Calculated properties

LaY₃Si₄ [Cm, No. 8] (Cm order with 44% unlike pairs) was studied in PET-OMAD-S (machine-learned potential), where its transverse acoustic velocity vT in polycrystalline form equals 3.271 km/s and its elastic-constant Debye temperature TD equals 384.9 K.
Cs₂MgClI₃ [Immm, No. 71] was studied in mBJ, where its conduction-band effective mass equals 0.59 m0.
Within LAK, K2SnBr6 [I4/m] (remark: doubtful) is found to have a harmonic average of the effective mass of holes over crystal directions of 1.565 m0.
Within LDA, Cs₂K₂Mg₄Sb₃As [I4mm, No. 107] is found to have an E_f of -0.64 eV per atom.
Within HSE, Zn₃HfRh₈ [P3m1, No. 156] is found to have an E_f of -0.29 eV per atom.
Experiment gives VRh (P4/mmm) a volume of 13.58 Å³/atom (diffraction). Within PET-OMat-S (machine-learned potential), VRh [Pmma, No. 51] is found to have an atomic volume of 13.8 Å³ per atom.
Within GGA-PBEsol, LaAuS₂ [Pc, No. 7] (remark: without LO-TO splitting) is found to have an ω_max(Γ) of 380 cm⁻¹.
Within r²SCAN+rVV10, cubic perovskite CsCdF₃ is found to have a median ħω of optical transitions of 13.68 eV.
Within r²SCAN, layered hexagonal MgMoN₂ (+3% shear strain between [11-20] and [0001]) is found to have a median ħω of optical transitions of 4.864 eV, a total energy per atom referenced to zero strain of 4.986 meV per atom and a shear stress component of 5.494 GPa.
Within optB86b-vdW, MnRu [Imma, No. 74] (remark: doubtful: it includes the strain energy of another functional's geometry) is found to have an E_f of 0.21 eV per atom.
RbLiGeF₆ [P312, No. 149] was studied in PET-MAD-S 1.6 (machine-learned potential), where its atomic volume equals 15.4 Å³ per atom.
Within N12, Co6Cu2AgAl6 [Fmmm] is found to have a mean density of states in a window of roughly ±0.4 eV centred on EF of 0.750 states/eV per atom, a spin polarisation near the Fermi level of -46.21 % and a largest single-site spin moment (m_max) of 1.085 μ_B.
Co₂InAg₃Cu₄ [Amm2, No. 38] was studied in mTASK, where its magnetization M equals 0.40 μ_B/atom.
Zn₃In₂Se₆ [R3, No. 146] (+2.25% uniaxial strain along [11-20], other dimensions held) was studied in HSE, where its mean nearest-neighbour distance equals 2.494 angstrom, its shortest bond length from Se to its first coordination sphere equals 2.416 angstrom and its maximum first-shell bond length around selenium equals 2.645 angstrom.
Within PET-MAD-S 1.6 (machine-learned potential), V4GaGe [P4/mmm] is found to have a single-crystal elastic constant C44 of 83.25 GPa, a Hill-averaged Poisson ratio of 0.313, a polycrystalline P-wave velocity of 6.050 km/s, a transverse acoustic velocity vT in polycrystalline form of 3.154 km/s and an elastic-constant Debye temperature TD of 439.6 K.
Within r²SCAN, In₃AlN₃Sb [Pm, No. 6] is found to have a mean density of states in a window of roughly ±0.2 eV centred on EF of 0.172 states/eV per atom.
YCu₂O₄ [I4₁/a, No. 88] (+1.5% biaxial strain in the (001) plane) was studied in SevenNet-0 (machine-learned potential), where its total energy per atom referenced to zero strain equals 3.675 meV per atom and its average in-plane stress (tensile positive) equals 3.429 GPa.
Within HSE06+D3, In₃Al₃Se₂Te₄ [Cm, No. 8] is found to have a shortest bond length from Al to its first coordination sphere of 2.497 angstrom and a maximum first-shell bond length around aluminum of 2.726 angstrom.
Within PET-OMat-S (machine-learned potential), EuPt₄Ag [F4̄3m, No. 216] (remark: not the ground state) is found to have an atomic volume of 18.6 Å³ per atom.
zircon-type ScVO₄ [I4₁/amd, No. 141] (+1% biaxial strain in the (001) plane) was studied in GGA-PBEsol, where its total energy per atom referenced to zero strain equals 1.816 meV per atom and its average in-plane stress (tensile positive) equals 2.633 GPa.
Within WC, MgRuCuZn [Pmmm, No. 47] (+3.6% biaxial strain in the (001) plane) is found to have an atomic volume of 14.2 Å³ per atom.
Within rVV10, C₄H₁₂F₄O₂Se₂Sn₂ [P1̄, No. 2] (at 2 GPa) is found to have a calculated lowest direct bandgap of 3.695 eV.
CaCoCu4O6 [Pmm2] was studied in vdW-DF-cx (remark: doubtful: it includes the strain energy of another functional's geometry), where its E_f equals -1.07 eV per atom.
KSbBr₄ [C2/m, No. 12] was studied in LDA, where its harmonic average of the effective mass of holes over crystal directions equals 0.902 m0.